Computed values

compound & symmetry & theory & result & measured \\
\hline
BaNiAlSi$_{2}$ & R3m & r2SCAN meta-GGA & enthalpy of formation -0.47 eV/atom & - \\
W$_{2}$Be$_{2}$C$_{3}$ & R$\bar{3}$m & r2SCAN meta-GGA & enthalpy of formation -0.21 eV/atom & - \\
Mo2O3 & R-3c & r2SCANh & calculated band-gap energy 0.20 eV & - \\
MoCr$_{2}$Mn$_{2}$(114) slab & I4/mmm & r2SCAN+rVV10 & surface energy γ 2.80 J m⁻² & - \\
TaCoSi$_{2}$ & Pnma & r2SCAN meta-GGA & maximum magnetic moment on an individual atom 0.55 μ_B; volume magnetization μ$_{0M}$ 0.10 T; magnitude of the spin polarisation of the Fermi-level density of states 17 %; energy of the lowest non-ferromagnetic order relative to the ferromagnetic state 5 meV per magnetic atom & - \\
Hf$_{2}$P & P$\bar{6}$2m & r2SCAN+rVV10 & D$_{calc}$ 12.18 g cm⁻³; atomisation energy per atom 6.67 eV/atom; total density of states (TDOS) at E$_{F}$ 0.631 per eV per atom & - \\
Fe$_{2}$MoO$_{6}$ & C2/c & r2SCAN+U & D$_{calc}$ 4.25 g cm⁻³ & - \\
Cr$_{2}$IrO$_{6}$ & P4$_{2}$/mnm & r2SCAN meta-GGA & net magnetic moment μ 0.33 μ_B/atom & - \\
NiCoRuO4 & Imma & r2SCAN+U & calculated minimum vertical gap between the valence and conduction bands 0.43 eV & - \\
Ta$_{2}$WNi$_{9}$ & I4/mmm & r2SCAN meta-GGA & V/N 11.9 A^3/atom & - \\
tantalum dioxide (TaO$_{2}$) & P2$_{1}$/c & r2SCAN meta-GGA & V/N 11.7 A^3/atom & TaO2 (I41/a): volume = 11.31 Å³/atom (diffraction) \\
Mo$_{5}$NiP$_{2}$ & C2 & r2SCAN+rVV10 & net magnetic moment μ 0.00 μ_B/atom & - \\
Ni$_{3}$AlH & Pm$\bar{3}$m & r2SCAN meta-GGA & G 104 GPa; Young's modulus E 268 GPa & - \\
K2O & Fddd & HSE06 hybrid DFT & calculated band-gap energy 3.00 eV & - \\
CoSc2VN4 & P21/c & r2SCAN meta-GGA & enthalpy of formation -1.34 eV/atom & - \\
lithium bromide (LiBr) & P6$_{3}$/mmc & r2SCAN+rVV10 & V/N 20.1 A^3/atom & LiBr (Fm-3m): volume = 20.81 Å³/atom (diffraction) \\